Calculated properties

At the optB88-vdW level, cubic SnCaO3 shows a volume of 13 Å³ per atom. Experiment gives SnCaO3 (Pm-3m) a volume of 12.28 Å³/atom (diffraction).

At the WC level, BiIn (space group P4/nmm, #129) shows a volume of 30 Å³ per atom. In the lab, BiIn (P4/nmm) shows a volume of 29.88 Å³/atom (diffraction).

According to GGA-PBE, FeMnBi2O6 (space group P4/mmm, #123) (under 16 GPa) has a volume of 11 Å³ per atom.

At the GGA-PBEsol level, HfLi8O6 (space group R-3, #148) (+2.4% biaxial strain parallel to (0001)) shows a volume of 9 Å³ per atom.

According to LDA, ScAlO3 (space group R3c) (at 2.5 GPa) has a volume of 9 Å³ per atom. Measurements on ScAlO3 (Pnma) at ambient pressure find a volume of 9.30 Å³/atom (283 K, diffraction).

According to GGA-PBEsol, Al2PBi (space group R-3m) (+2.4% biaxial strain in the (0001) plane) has a volume of 21 Å³ per atom.

At the GGA-PBEsol level, Zr3SrBa2O9 (space group P4/mmm, #123) shows a volume of 15 Å³ per atom.

At the PET-MAD-S 1.6 (machine-learned potential) level, corundum-type Ga2O3 (under 1.5 GPa) shows a volume of 10 Å³ per atom. Experiment gives Ga2O3 (C2/m) at ambient pressure a volume of 10.44 Å³/atom (273 K, diffraction).